Computed values

monoclinic GdW$_2$O$_7$(OH) in Pc by r2SCAN+U -> atomic volume 13 Å³/atom
tetragonal Cs$_2$Na$_2$PbTe$_4$ in P4$_2$/mcm by r2SCAN -> atomic volume 45 Å³/atom
orthorhombic sodium tetrafluoroferrate in Fdd2 by r2SCAN+U -> atomic volume 12 Å³/atom [measured: NaFeF4 (P21/c): volume 12.99 Å³/atom (diffraction)]
HeSiO2 in R32 by PBE0 -> atomic volume 13 Å³/atom
trigonal NaTi$_6$H$_2$Cl$_{14}$ in P$\bar{3}$m1 by r2SCAN+rVV10 -> atomic volume 22 Å³/atom
orthorhombic Na$_2$Pb$_2$Si$_2$O$_9$ in Cmcm by r2SCAN -> atomic volume 14 Å³/atom
tetragonal MgNiMnF$_6$ in P4$_2$nm by r2SCAN+U -> atomic volume 12 Å³/atom
tetragonal Cd$_4$Ga$_3$Al$_5$S$_{16}$ in I$\bar{4}$ by r2SCANh -> atomic volume 23 Å³/atom